Calculated properties

## nickel carbonate (NiCO3) (space group #167), (0001) biaxial strain, ε = -0.5%
r2SCAN results
cell volume per atom: 8.9 Å³/atom
expt.: unstrained NiCO3 (R-3c): volume 9.05 Å³/atom (diffraction)

## pyrite-type MgTe2 (space group Pa-3), -0.75% biaxial strain in the (111) plane
PBE results
lowest zone-centre optic mode frequency (negative when imaginary): 55.31 cm⁻¹

## CaLaTi2O6 (space group #225), at 6 GPa
PBE results
D(E) averaged from about 0.2 eV below to about 0.2 eV above EF: 0.253 states/eV per atom

## PbGe (space group #216)
PBE+SOC results
D(E) averaged from about 0.2 eV below to about 0.2 eV above EF: 0.170 states/eV per atom
mean Fermi speed: 8.000 10⁵ m/s

## Ga2AlAs3 (space group #44)
PBEsol results
first-shell As bond distance (max.): 2.466 Å

## GaBAsP (space group R3m), -0.75% uniaxial strain along [1-100]
LDA results
ΔE vs. the undeformed cell: 0.558 meV/atom
tension-positive uniaxial stress: -1.449 GPa

## WMo3S6Se2 (space group #8)
PET-OMAD-S+D3(BJ) (machine-learned potential) results
lowest zone-centre optic mode frequency (negative when imaginary): 33.52 cm⁻¹

## Ti3TaCo12 (space group R-3m), +1.2% biaxial strain in the (0001) plane
optB86b-vdW results
D(E) averaged from about 0.4 eV below to about 0.4 eV above EF: 1.220 states/eV per atom